Computed values

Compound  Symmetry  experimental value  Theory  Result
Re4Si7  Cm  -  revTPSS  ΔE$_f$ -0.52 eV per atom
PbTaSe2  P-6m2  Debye temperature = 144 K (single crystal, calorimetric, low-temperature heat capacity)  MS2  longitudinal sound velocity 3.20 km s⁻¹; shear wave velocity 1.55 km s⁻¹; θ$_D$ 158 K